With GGA-PBE, we obtain for InGa2AlP4 (space group Pm) (+1.5% biaxial strain in the (010) plane) a maximum first-shell Al–neighbour separation r_max of 2.463 Å and a strain component in the direction normal to (010) of -0.799 %.

Calculations on ordered Ga0.5Al0.5Sb (space group R3m) with PBE0@PBE yield a computed Eg^dir of 1.129 eV.

With GGA-PBEsol, we obtain for trigonal Te (space group P3121) a V/N of 31.8 Å^3/atom. Experimentally, it has a volume of 33.99 Å³/atom (diffraction).

Calculations on SbNbO4 (space group Cmmm) (at 4 GPa) with r²SCAN yield a V/N of 13.1 Å^3/atom. In experiments on SbNbO4 (Pna21) at ambient pressure, the volume is 13.47 Å³/atom (diffraction).

Calculations on NbTi3O8 (space group C222) with SevenNet-0 (machine-learned potential) yield a V/N of 12.2 Å^3/atom.

With GW (G0W0 from PBEsol), we obtain for orthorhombic germanium(II) sulfide a computed band gap of 1.68 eV. Measurements on it find a band gap of 1.6 eV.

With PBE+D3(BJ), we obtain for diantimony trisulfide (space group R-3m) ((0001) plane strained biaxially by +1%) a strain-induced change in total energy of 1.565 meV per atom and a mean in-plane stress σ∥ (positive = tensile) of 1.060 GPa.

Calculations on MnI2 (space group C2/m) with LDA yield a largest atomic spin magnetic moment of 4.448 μ_B. In experiments on MnI2 (CdI2 type, P-3m1), the ordered moment is 4.6 μB (for Mn, helimagnetic phase).